When hexagonal In2TeSe (space group P-6m2) (+1.5% (0001) biaxial strain) is calculated with HSE06, the theoretical direct band gap is 0.431 eV.

When tetragonal ScTaO4 (space group P-4m2) (1.5 GPa) is calculated with r2SCAN, the theoretical direct band gap is 3.386 eV.

We ran HSE06@PBE on rhombohedral B2CS (space group R3m) (1.5 GPa) and found that its theoretical direct band gap is 4.059 eV.

When orthorhombic SnGeO4 (space group Cmmm) (-1% (001) biaxial strain) is calculated with HSE06@PBE, the theoretical direct band gap is 2.457 eV.

We ran HSEsol on an atomically thin sheet of WMoSe2Te2 and found that its theoretical direct band gap is 1.685 eV.

When monoclinic YNbO4 (space group P2_1) (-2.4% (100) biaxial strain) is calculated with HSE06@PBE, the theoretical direct band gap is 4.564 eV. As measured, unstrained YNbO4 (monoclinic fergusonite, C2/c) has a band gap of 4.55 eV (powder, UV-vis diffuse reflectance).

We ran PBE on a sheet of Bi2P2SeS3Te2 and found that its theoretical direct band gap is 0.587 eV.

We ran GW (G0W0 from PBE) on cubic ZnTe and found that its theoretical direct band gap is 2.295 eV. In experiments on ZnTe (F-43m), the band gap is 2.2 eV (approximate).

When an atomically thin sheet of GaS is calculated with PW91, the theoretical direct band gap is 2.402 eV.

We ran HSE06 on rhombohedral Sc2LuAlO6 (space group R3) (keeping the Sc2BiAlO6 lattice) and found that its theoretical direct band gap is 6.238 eV.

We ran PBE0@PBE on monoclinic Mo4S5SeTe2 (space group Cm) (+1.5% (100) biaxial strain) and found that its theoretical direct band gap is 1.710 eV.

When an atomically thin sheet of Al2SeS (-2% equibiaxial in-plane strain) is calculated with r2SCAN, the theoretical direct band gap is 3.085 eV.